Formula & Space group & System & Theory & Average volume per atom [A^3/atom] & expt. \\
\hline
MgSnO2 & P4mm, tetragonal & at 1 gigapascals & LDA & 16.0 & - \\
Pb5SnS4Se2 & C2/m, monoclinic & - & PBE & 27.7 & - \\
Y2CdS4 thiospinel & - & at 1 gigapascals & MACE-MPA-0+D3(BJ) (machine-learned potential) & 24.7 & - \\
KNi2Se2 & I4/mmm, tetragonal & under biaxial strain of +1.6% in the (001) plane & PBEsol & 19.4 & unstrained KNi2Se2 (I4/mmm): volume 20.49 Å³/atom (diffraction) \\